{"formula": "orthorhombic pentacopper silicide", "sg": "Cmmm", "xc": "r2SCAN+D3(BJ)-ATM", "calculated band-gap energy [eV]": 0.00}
{"formula": "rhombohedral MgSnBr₆", "sg": "R3̄", "xc": "evGW@r2SCAN", "calculated band-gap energy [eV]": 3.51}
{"formula": "TiAg", "sg": "Pmma", "xc": "HISS", "calculated band-gap energy [eV]": 0.00}
{"formula": "orthorhombic PdAgO₂", "sg": "Pmmm", "case": "+1% (001) biaxial strain", "xc": "HSE06", "calculated band-gap energy [eV]": 0.00}
{"formula": "L12 Ni₃Fe", "case": "+2.4% (001) biaxial strain", "xc": "HSE06", "calculated band-gap energy [eV]": 0.00}
{"formula": "HgTe", "sg": "F-43m", "case": "at 6 GPa", "xc": "HSE06", "calculated band-gap energy [eV]": 0.29, "experiment": "HgTe (zincblende, F-43m) at ambient pressure: band gap 0.0 eV (298 K, zero-gap, direct)"}
{"formula": "trigonal WVS₃Te", "sg": "P3m1", "xc": "HSE03", "calculated band-gap energy [eV]": 0.00}
{"formula": "Zn2SSe", "sg": "I-42d", "xc": "r2SCANh", "calculated band-gap energy [eV]": 2.87}
{"formula": "trigonal Al₆P₃AsSb₂", "sg": "P3m1", "case": "[0001] axis strained uniaxially by +1%", "xc": "HSE06", "calculated band-gap energy [eV]": 0.83}
{"formula": "orthorhombic V₅Au", "sg": "Cmmm", "xc": "HISS", "calculated band-gap energy [eV]": 0.00}
{"formula": "Pd7Ga", "sg": "Fm-3m", "case": "on the lattice of Pd7Sn", "xc": "SOGGA", "calculated band-gap energy [eV]": 0.00}
{"formula": "rhombohedral Co₂NiIn₂", "sg": "R3m", "case": "constrained to the Co₂NiAl₂ lattice", "xc": "r2SCAN", "calculated band-gap energy [eV]": 0.00}
{"formula": "aluminum antimonide", "case": "under an applied pressure of 3 GPa", "xc": "HSE06", "calculated band-gap energy [eV]": 1.71, "experiment": "AlSb (sphalerite, F-43m) at ambient pressure: band gap 1.58 eV (300 K, indirect)"}
{"formula": "LiCa2AlO4", "sg": "I-42m", "xc": "DD-r2SCANH", "calculated band-gap energy [eV]": 6.76}
{"formula": "tetragonal rubidium tellurate", "sg": "I4/mmm", "xc": "LDA", "calculated band-gap energy [eV]": 1.15}
{"formula": "hexagonal Mg₂RhAl₃", "sg": "P6₃/mmc", "xc": "HSE06", "calculated band-gap energy [eV]": 0.00}
{"formula": "trigonal InGa₃AsSb₃", "sg": "P3m1", "case": "constrained to the InGa₃PSb₃ lattice", "xc": "PBEsol", "calculated band-gap energy [eV]": 0.00}
{"formula": "wurtzite cadmium selenide", "sg": "P6₃mc", "case": "[112̄0] axis strained uniaxially by -0.75%", "xc": "HSE06", "calculated band-gap energy [eV]": 1.54, "experiment": "unstrained CdSe (P63mc): band gap 1.7 eV (bulk)"}
{"formula": "trigonal Hf₄Se₄Te₃S", "sg": "P3m1", "xc": "HSE06+D3(BJ)", "calculated band-gap energy [eV]": 0.47}
{"formula": "orthorhombic InGaPAs", "sg": "Pmm2", "case": "[001] axis strained uniaxially by -1.2%", "xc": "r2SCAN", "calculated band-gap energy [eV]": 0.76}
{"formula": "orthorhombic GaAl₃N₄", "sg": "Amm2", "case": "-1.5% (001) biaxial strain", "xc": "PBEsol", "calculated band-gap energy [eV]": 3.00, "experiment": "GaAl3N4 (alloy, P63mc): band gap 5.2 eV (film, doped, 295 K, photoluminescence)"}
{"formula": "triclinic BiSe₂S₃F", "sg": "P1", "xc": "HISS", "calculated band-gap energy [eV]": 0.40}
{"formula": "rhombohedral calcium titanium oxide", "sg": "R3̄", "xc": "PBEsol+DMFT", "calculated band-gap energy [eV]": 4.93, "experiment": "CaTiO3 (Pnma): band gap 3.5 eV (powder)"}
{"formula": "rock-salt InN", "sg": "Fm-3m", "xc": "HSE06", "calculated band-gap energy [eV]": 1.05, "experiment": "InN (phase not stated): band gap 0.7 eV (typical value)"}